Computed values

AsTaCl8 (P2), with the lattice vectors of SbTaCl8; PBE; calculated Eg 2.45 eV
beta-salt of tartar, +1.5% strain applied along the [010] axis; HSE06@PBE; calculated minimum direct band gap 5.885 eV
hP12-tungsten diboride (P6_3/mmc), at 8 GPa; TPSS; calculated Eg 0.00 eV [measured: WB2 (P63/mmc) at ambient pressure: band gap 0 eV (metallic, no gap)]
BaFeCoAs2 (I-4m2), (001)-plane biaxial strain: -1%; PET-OMat-S (machine-learned potential); ΔE vs. the undeformed cell 0.768 meV atom⁻¹; average in-plane stress (tensile positive) -0.605 GPa
TaW (I4_1/amd); PBE; average DOS within approximately ±0.4 eV of the Fermi level 0.739 states/eV per atom; energy difference ΔE with respect to the Cmmm ordered configuration 0.952 meV atom⁻¹
cubic aluminium nitride (F-43m); GW (G₀W₀@LDA); calculated Eg 4.85 eV [measured: band gap 5.34 eV (zincblende)]
Cu2O (red copper oxide) (Pn-3m), +2.4% biaxial strain parallel to (111), zero out-of-plane strain; rigid-ion Morse (force field) (remark: without LO-TO splitting); highest Γ-point phonon frequency 615 cm⁻¹ [measured: unstrained Cu2O (cuprite, Pn-3m): highest zone-centre phonon 605 cm⁻¹ (single crystal, infrared reflectance with Kramers-Kronig transformation)]
GeHf2O6 (C222), +2% biaxial strain parallel to (100), zero out-of-plane strain; r²SCAN; calculated Eg 4.64 eV
GaAl4P5 (I-4m2); PW91; calculated Eg 1.63 eV
TiWO5 (I4mm); PET-OMAD-S+D3(BJ) (machine-learned potential); atomic volume 17.2 A^3/atom
AlAs (aluminium arsenide) (F-43m), with the lattice vectors of AlP; r²SCAN; calculated Eg 1.61 eV [measured: unstrained AlAs (F-43m): band gap 2.16 eV]
MgGeN2 (magnesium germanium nitride) (R3m), +2% biaxial strain parallel to (0001), zero out-of-plane strain; LDA; ΔE vs. the undeformed cell 10.34 meV atom⁻¹; average in-plane stress (tensile positive) 6.746 GPa
lonsdaleite germanium, (0001)-plane biaxial strain: +2.4%; PBEsol; ΔE vs. the undeformed cell 12.74 meV atom⁻¹; average in-plane stress (tensile positive) 3.623 GPa
Pd5InAs (P4/mmm), (001)-plane biaxial strain: +3%; PBE; average DOS within approximately ±0.2 eV of the Fermi level 0.213 states/eV per atom
HfTiO4 (hafnium titanate) (P-4m2); r²SCAN; calculated Eg 2.83 eV [measured: HfTiO4 (orthorhombic, Pbcn): optical gap 3.42 eV (film, annealed, indirect allowed transition, XPS Hf:Ti 0.38:0.62, optical absorption)]
Pt (Fm-3m), +1.2% biaxial strain in the (111) plane; BLYP; electronic DOS g(EF) 2.223 states/eV per atom; ⟨vF⟩ 3.579 10⁵ m/s; ΔE vs. the undeformed cell 2.716 meV atom⁻¹; average in-plane stress (tensile positive) 2.115 GPa